mullite-type YbMn2O5: theory against experiment

### Volume
| source | value | notes |
|---|---|---|
| r2SCAN+U | 10.72 Å³/atom | calculated |
| experiment | 10.71 Å³/atom | diffraction |

### Density
| source | value | notes |
|---|---|---|
| r2SCAN+U | 7.03 g/cm³ | calculated |
| experiment | 6.94 g/cm³ | X-ray |